When NdNi4Cu [Cmmm] is calculated with DFT (PBEsol), the cell volume per atom is 13.5 Å³/atom.
We ran DFT-LDA on YCrNi6 [P4/mmm] and found that its cell volume per atom is 11.7 Å³/atom.
We ran vdW-DF-cx on KTlI2 [R-3m] (under an applied pressure of 2 GPa) and found that its cell volume per atom is 38.8 Å³/atom.
Experimentally, unstrained C (R-3m) has a volume of 8.74 Å³/atom (diffraction). When 3R graphite (carbon) (uniaxial strain ∥ [11-20]: -0.5%) is calculated with r2SCAN+rVV10, the cell volume per atom is 8.7 Å³/atom.
We ran DFT (PBEsol) on VAg8 [I4/mmm] (collinear AFM, moments changing sign from one (001) plane to the next) and found that its cell volume per atom is 16.6 Å³/atom.
When ZrSnSSe3 [Cm] (ε_biax = +1.6% in the (100) plane) is calculated with r2SCAN+D3(BJ)-ATM, the cell volume per atom is 26.1 Å³/atom.
When α-carbon monoxide is calculated with PBEsol+D3, the cell volume per atom is 19.7 Å³/atom.
When Ru2Al2Co [R3m] is calculated with MACE-MPA-0 (machine-learned potential), the cell volume per atom is 13.7 Å³/atom.
When Ca5Bi2O2 [P4/mmm] (ε_biax = +3.6% in the (001) plane) is calculated with r2SCAN meta-GGA, the cell volume per atom is 25.6 Å³/atom.
We ran HSE06 hybrid DFT on Ca8Co [Fm-3m] and found that its cell volume per atom is 39.0 Å³/atom.
When Pt5Au [P4/mmm] is calculated with vdW-DF-C09, the cell volume per atom is 15.5 Å³/atom.
We ran mBEEF on MgBeSi2As4 [I-4] and found that its cell volume per atom is 21.0 Å³/atom.
Experimentally, La2Zr2O7 (Fd-3m) at ambient pressure has a volume of 14.26 Å³/atom (diffraction). We ran DFT (PBEsol) on La2Zr2O7 [Fd-3m] (at 6 GPa) and found that its cell volume per atom is 13.6 Å³/atom.
When SrCuGe3 [I4mm] is calculated with PET-OMAD-S (machine-learned potential), the cell volume per atom is 19.5 Å³/atom.
We ran r2SCAN meta-GGA on bismuth disulfide (BiS2) [C2/m] (under an applied pressure of 4 GPa) and found that its cell volume per atom is 22.5 Å³/atom.
When wolframite-type scandium orthotantalate is calculated with MACE-MPA-0+D3(BJ) (machine-learned potential), the cell volume per atom is 11.8 Å³/atom.
We ran vdW-DF-C09 on SbAlCl6 [C2/m] and found that its cell volume per atom is 27.7 Å³/atom.
When VMn2 [Fd-3m] is calculated with MACE-MPA-0 (machine-learned potential), the cell volume per atom is 11.7 Å³/atom.
We ran SevenNet-0 (machine-learned potential) on LaSc3Co4Ge2Si2 [I4mm] (ε_biax = -1% in the (001) plane) and found that its cell volume per atom is 17.0 Å³/atom.
We ran r2SCAN meta-GGA on UCu4Al8 [I4/mmm] (remark: doubtful: the cell isn't fully relaxed) and found that its cell volume per atom is 15.0 Å³/atom.
We ran revTPSS on In4P2AsSb [Pmm2] and found that its cell volume per atom is 28.7 Å³/atom.
When GeO2 (P42/mnm) is measured, the volume is 9.20 Å³/atom (diffraction). We ran DFT-LDA on germanium(IV) oxide (GeO2) [P21/c] and found that its cell volume per atom is 16.2 Å³/atom.
We ran HSE06 hybrid DFT on Cs2Rb2KCuSb2 [R-3m] (-1% biaxial strain in the (10-10) plane) and found that its cell volume per atom is 41.3 Å³/atom.
We ran DFT (PBEsol) on TiGeSe [P4/nmm] and found that its cell volume per atom is 16.6 Å³/atom.